Calculations on ordered MoS<sub>1.5</sub>Se<sub>0.5</sub> (No. 160) with MACE-MPA-0+D3(BJ) (machine-learned potential) yield an atomic volume of 18 Å³/atom.
Calculations on ordered MgSe<sub>0.75</sub>Te<sub>0.25</sub> (No. 156) with PET-MAD-S 1.6 (machine-learned potential) yield an atomic volume of 28 Å³/atom.
Calculations on monoclinic Nb<sub>6</sub>C<sub>5</sub> (ε_[100] = +2.4%, uniaxial) with PET-OMat-S (machine-learned potential) yield an atomic volume of 13 Å³/atom. In experiments on unstrained Nb6C5 (C2/m), the volume is 12.00 Å³/atom (diffraction).
With r2SCAN, we obtain for rock-salt TiN (Fm-3m) (+0.5% uniaxial strain along [110]) an atomic volume of 10 Å³/atom. In experiments on unstrained TiN (Fm-3m), the volume is 9.51 Å³/atom (diffraction).
With PBE+D3(BJ), we obtain for NaCdP (P63mc) an atomic volume of 24 Å³/atom.
Calculations on Co3 Ni1 Si4 (No. 146) with PBE yield an atomic volume of 11 Å³/atom.
With PBE, we obtain for Bi2 Ti1 Zn1 (No. 156) (biaxially strained by +2.4% in the (0001) plane) an atomic volume of 31 Å³/atom.
With PBEsol, we obtain for ordered Hf<sub>0.5</sub>Zr<sub>0.5</sub>C (No. 166) (biaxially strained by -3.6% in the (0001) plane) an atomic volume of 12 Å³/atom.
With PET-OMat-S (machine-learned potential), we obtain for Al1 Ga1 In2 N4 (No. 8) (biaxially strained by +1% in the (100) plane) an atomic volume of 14 Å³/atom.
Calculations on rutile (TiO<sub>2</sub>) (biaxially strained by -1.5% in the (100) plane) with rigid-ion Morse (force field) yield an atomic volume of 10 Å³/atom. Experimentally, unstrained TiO2 (P42/mnm) has a volume of 10.41 Å³/atom (diffraction).
Calculations on Pt4 Y1 Zr1 (No. 216) with optB86b-vdW yield an atomic volume of 18 Å³/atom.
With rVV10, we obtain for Au5 Cl4 H1 (No. 139) (external pressure of 4.5 GPa) an atomic volume of 21 Å³/atom.
With SevenNet-0+D3(BJ) (machine-learned potential), we obtain for Cd2 S3 Se1 Zn2 (No. 160) (ε_[0001] = -1.5%, uniaxial) an atomic volume of 23 Å³/atom.
Calculations on Ag5 In1 Sn2 (No. 25) with PBE yield an atomic volume of 21 Å³/atom.
With PBE+D3(BJ), we obtain for HfSnCl6 (P312) (at 3 GPa) an atomic volume of 25 Å³/atom.
Calculations on Nb<sub>5</sub>B<sub>2</sub>Si T2 phase with PBEsol yield an atomic volume of 14 Å³/atom.
With MACE-MPA-0 (machine-learned potential), we obtain for Hf1 La2 N2 Te2 (No. 187) an atomic volume of 23 Å³/atom.
Calculations on ordered Mg<sub>0.4</sub>Zn<sub>0.6</sub>Se (No. 160) with PBEsol yield an atomic volume of 24 Å³/atom.
With PBE, we obtain for As1 Na3 (No. 194) an atomic volume of 25 Å³/atom. As measured, it has a volume of 25.17 Å³/atom (diffraction).
Calculations on ScAlAs2 (P3m1) (at 4 GPa) with r2SCAN yield an atomic volume of 24 Å³/atom.
With LDA, we obtain for Zn2GeSe3 (P3m1) an atomic volume of 24 Å³/atom.
With PET-MAD-S 1.6 (machine-learned potential), we obtain for WSiC2 (P3m1) an atomic volume of 11 Å³/atom.
With EAM (force field), we obtain for L10 NiFe (ε_[001] = +3%, uniaxial) an atomic volume of 11 Å³/atom. Experiment gives unstrained NiFe (P4/mmm) a volume of 11.49 Å³/atom (diffraction).
With PBEsol, we obtain for Al1 B1 N2 (No. 8) an atomic volume of 9 Å³/atom.
With EAM (force field), we obtain for PtAu (P4/mmm) (+1% biaxial strain in the (110) plane) an atomic volume of 17 Å³/atom.
Calculations on Au1 Sb1 Sn8 (No. 21) with r2SCAN yield an atomic volume of 28 Å³/atom.
Calculations on alpha-Ta<sub>2</sub>C (No. 164) with revPBE yield an atomic volume of 14 Å³/atom. Experiment gives it a volume of 13.77 Å³/atom (293 K, diffraction).
With EAM (force field), we obtain for Al1 Ti1 (No. 187) an atomic volume of 17 Å³/atom.
Calculations on CaCo2O4 (Pnma) with PET-OMat-S (machine-learned potential) yield an atomic volume of 10 Å³/atom.
Calculations on Fe3Co5 (Pmm2) (+0.8% biaxial strain in the (010) plane) with MEAM (force field) yield an atomic volume of 12 Å³/atom.
Calculations on α-Li<sub>3</sub>N (ε_[0001] = +1%, uniaxial) with r2SCAN yield an atomic volume of 11 Å³/atom. In the lab, unstrained Li3N (P6/mmm) shows a volume of 11.36 Å³/atom (diffraction).
Calculations on Cd1 Mn1 Se2 (No. 156) with LDA yield an atomic volume of 26 Å³/atom.